Within r2SCAN, FeRh3Al4 intermetallic in P4/mmm (remark: the magnetic order is undecided) is found to have a largest atomic moment of 1.98 μB, a magnetisation of 0.06 T, a size of the spin polarisation at Fermi level of 2 % and a lead of parallel spins over the best other order of -7 meV per magnetic atom.

Within r2SCANh, Mn2InTaO6 (manganese indium tantalum oxide) in R3 is found to have a largest atomic moment of 4.19 μB, a magnetisation of 0.00 T and a lead of parallel spins over the best other order of -27 meV per magnetic atom.

Within r2SCAN, V4CoNi3Cu4 intermetallic in P4mm is found to have a largest atomic moment of 1.07 μB, a magnetisation of 0.00 T, a size of the spin polarisation at Fermi level of 0.00 % and a lead of parallel spins over the best other order of -36 meV per magnetic atom.

When BiFeO3 (R3c) is measured, the ordered moment is 4.11 μB (rhombohedrally distorted perovskite, single crystal, for Fe). When BiFeO3 (R3c) is measured, the saturation magnetisation is 0.0013 T (298 K, approximate, epitaxial film of an antiferromagnet). rhombohedral BiFeO3 in R3c was studied in r2SCAN+U, where its largest atomic moment equals 3.90 μB, its magnetisation equals 0.00 T and its lead of parallel spins over the best other order equals -210 meV per magnetic atom.

Within r2SCAN, Ta3Cr3N (tantalum chromium nitride) in Fd-3m is found to have a largest atomic moment of 0.78 μB, a magnetisation of 0.09 T and a size of the spin polarisation at Fermi level of 54 %.

Within r2SCAN+U, Ca4Ce4Al4Ge3SiO24 in R3 (remark: the magnetic order is undecided) is found to have a largest atomic moment of 0.95 μB, a magnetisation of 0.11 T and a lead of parallel spins over the best other order of 0.0 meV per magnetic atom.

Within r2SCAN, SnVO2 in R-3m (remark: the magnetic order is undecided) is found to have a largest atomic moment of 1.50 μB, a magnetisation of 0.00 T, a size of the spin polarisation at Fermi level of 0.00 % and a lead of parallel spins over the best other order of -2 meV per magnetic atom.

Sr4MnRh4Cu intermetallic in P2/m was studied in r2SCAN, where its largest atomic moment equals 3.71 μB, its magnetisation equals 0.00 T, its size of the spin polarisation at Fermi level equals 0.00 % and its lead of parallel spins over the best other order equals -69 meV per magnetic atom.